Calculated properties

| crystal | symmetry | system | method | remark | result | lab value |
|---|---|---|---|---|---|---|
| Nb3Ta3C2N4 | Pm | - | PET-OMat-S (machine-learned potential) | - | bulk modulus B 283 GPa | - |
| Zn4Cd2S3TeSe2 | Cm | - | r²SCAN | - | mean atomic volume 23.9 A^3/atom | - |
| lead zinc oxide (PbZnO2) | P4mm | 2D sheet, 3 ML | r²SCAN | doubtful | ionization energy 4.26 eV | - |
| NiClBr | R3m | 2D sheet, 2 ML | PBE+D3(BJ) | doubtful | electron affinity χ 4.99 eV | - |
| Cu5SbAsO10 | P1 | - | MACE-MPA-0 (machine-learned potential) | - | mean atomic volume 12.7 A^3/atom | - |
| TaNbN | Cm | C substituting for N (site 2 of 2), 16.7% C | LDA | doubtful: the average over energy may be far from the value at the Fermi level itself, and can even change the other way | DOS within ~0.4 eV of EF 0.358 states/eV per atom | - |
| AlInPAs | P3m1 | (11-20) surface plane, film thickness 8.2 Å | HSE06@PBE | - | ionization energy 5.67 eV | - |
| ordered NbAs0.5P0.5 | Imm2 | (010) surface plane, film thickness 6.9 Å | PBE | - | average distance from each atom to its closest neighbor 2.515 Å; extent of the slab's atomic coordinates along the surface normal 5.614 Å; shortest interatomic distance d_min 2.470 Å | - |
| TaW2Si6 | Fmmm | - | LAK | - | DOS within ~0.4 eV of EF 0.227 states/eV per atom | - |
| SnCuO2 | P4mm | sheet, 3 layers | PBE+D3(BJ)+U | doubtful | energy of cleavage 0.37 J/m² | - |
| CuCoGeSi | Pmn2_1 | (010) surface plane, film thickness 11.3 Å | LDA | doubtful: it includes the strain energy of another functional's geometry | specific surface energy 1.92 J/m² | - |
| A-type scandium(III) oxide | - | N_{O} defect (4-fold site), 1 in every 18 substituted | PBEsol0 | doubtful | theoretical largest energy gap near the Fermi level 3.109 eV | undoped Sc2O3 (bixbyite, Ia-3): band gap 6.3 eV |
| ordered Hf0.5Zr0.5N | P-6m2 | - | PET-OMat-S (machine-learned potential) | - | formation energy from the elements -1.77 eV atom⁻¹ | - |
| ordered Ge0.5Si0.5O2 | Pmn2_1 | (100) surface plane, film thickness 5.5 Å | PBE0@PBE | - | electron affinity χ 4.06 eV | - |
| GaAlSe3 | R32 | - | LDA | - | mean atomic volume 20.5 A^3/atom | - |
| Sc2In2AlN5 | R3m | - | PBEsol | - | unit cell dimension a 3.159 Å; unit-cell parameter c 38.61 Å | - |
| ordered Mg0.5Zn0.5Te | P3m1 | (11-20) surface plane, film thickness 11.0 Å | PET-OMat-S (machine-learned potential) | - | specific surface energy 0.22 J/m² | - |
| intermetallic CuBi | P6_3/mmc | (10-10) surface plane, film thickness 15.0 Å | PBEsol | - | average distance from each atom to its closest neighbor 2.635 Å; extent of the slab's atomic coordinates along the surface normal 13.62 Å; shortest interatomic distance d_min 2.486 Å | - |
| Hg3Cd3S3Te2Se | P31m | - | Stillinger-Weber (force field) | - | isotropic shear modulus μ (Hill approximation) 22.86 GPa; Hill-averaged Young's modulus 60.11 GPa; highest Gamma-point phonon wavenumber of the calculated cell 334.1 cm^-1; alloy formation enthalpy from the P3m1 parent compounds CdHgSTe and CdHgSSe -1.104 meV atom⁻¹; VRH Poisson's ratio 0.315; longitudinal wave speed cL in a polycrystal 3.544 km s⁻¹ | - |
| MgZn3S2Se2 | P3m1 | (11-20) surface, 7.8 Å film | PBEsol | - | electron affinity χ 3.56 eV | - |
| intermetallic CeSn3 | - | (111) slab, thickness ≈ 8 Å | PBE | - | DOS within ~0.2 eV of EF 1.964 states/eV per atom | - |
| indium gallium aluminum antimonide (InGaAlSb3) | Pmm2 | Si_{Sb} defect (site 4 of 6), 1 in every 12 substituted | LDA | doubtful: it includes the strain energy of another functional's geometry | substitutional energy 1.11 eV | - |
| vacancy-ordered double perovskite cesium hexachlorotungstate(IV) | - | - | PBEsol | - | mean atomic volume 28.8 A^3/atom | volume 29.87 Å³/atom (293 K, diffraction) |
| TiO2(B) | C2/m | (110) surface, 7.1 Å film | PBEsol | - | electron affinity χ 4.53 eV | TiO2 (phase not stated): electron affinity 4.8 eV (single crystal, (110) face, derived from measured work function minus bulk Fermi level depth, UPS and conductivity) |
| 9R-zinc(II) sulfide | - | - | HSE06 | - | theoretical smallest direct gap 3.523 eV | ZnS (β, zincblende, F-43m): band gap 3.84 eV |
| Rh2Sn | Pnma | (100) surface, 8.3 Å film | PBEsol | - | workfunction 4.50 eV | - |
| ordered InP0.5Sb0.5 | R3m | neutral V_{In} defect (next to 1 P and 3 Sb), relative to the pure elements, supercell of 32 atoms | MACE-MPA-0 (machine-learned potential) | - | E_form 1.25 eV | - |
| ordered PbSe0.8Te0.2 | C2/m | (100) surface plane, film thickness 12.6 Å | r²SCAN | - | theoretical Eg 0.86 eV | - |
| Ga2Al2SiO8 | C2/m | - | PBEsol | - | isotropic shear modulus μ (Hill approximation) 90.68 GPa; Hill-averaged Young's modulus 233.6 GPa; VRH Poisson's ratio 0.288; longitudinal wave speed cL in a polycrystal 8.325 km s⁻¹; vt (polycrystal) 4.543 km s⁻¹ | - |
| antifluorite disodium sulfide | - | (111) surface plane, film thickness 15.1 Å | LAK | - | electron affinity χ 1.27 eV | - |
| Al2Hf6CN | C2/m | neutral V_{Hf} defect (next to 1 C and 1 N), relative to the pure elements, supercell of 30 atoms | r²SCAN | - | E_form 4.18 eV | - |
| ZrCo2 | Fd-3m | Mo substituting for Co, 25% Mo | LDA | - | DOS within ~0.4 eV of EF 1.096 states/eV per atom | - |